1. Sr4O2(SO4)S [P1]: r²SCAN theoretical minimum direct band gap 3.05 eV
2. stannite SnMgCu2S4: HSE06 theoretical minimum direct band gap 1.51 eV [experimental value: band gap = 1.6 eV]
3. rhombohedral CuGdO2 [R-3m]: HSE06 theoretical minimum direct band gap 3.99 eV, bandgap calculated with spin–orbit coupling (SOC) 3.85 eV
4. kamiokite (Mo3Fe2O8): r2SCAN+U theoretical minimum direct band gap 1.58 eV [experimental value: band gap = 1.0 eV (polar hexagonal A2Mo3O8 (kamiokite type), single crystal, optical transmittance)]
5. triclinic PdDy2GeO6 [P-1]: r²SCAN (remark: 4f levels left out) theoretical minimum direct band gap 2.36 eV
6. zircon-type VScO4 [I4_1/amd]: r²SCAN theoretical minimum direct band gap 3.02 eV [experimental value: optical gap = 3.49 eV (77 K, lowest band of the luminescence excitation spectrum)]
7. hexagonal FeSe: HSE06 theoretical minimum direct band gap 0.61 eV
8. rhombohedral Cr2SiOSe4 [R3m]: r2SCAN+rVV10 theoretical minimum direct band gap 0.40 eV
9. monoclinic TaMgLu2O5N [Pc]: r2SCANh theoretical minimum direct band gap 4.93 eV, bandgap calculated with spin–orbit coupling (SOC) 4.90 eV, ρ_calc 9.30 g/cm3, E_hull (compound itself excluded from the hull) 64 meV/atom
10. monoclinic ordered Ta0.5Nb0.5SiN3 [C2/c]: r²SCAN theoretical minimum direct band gap 1.77 eV
11. monoclinic MnYTe3 [P2/m]: HSE06+D3 theoretical minimum direct band gap 0.72 eV, ρ_calc 5.71 g/cm3
12. monoclinic Mn2Li6ON2S [Pc]: PBE0 theoretical minimum direct band gap 2.75 eV, ρ_calc 2.71 g/cm3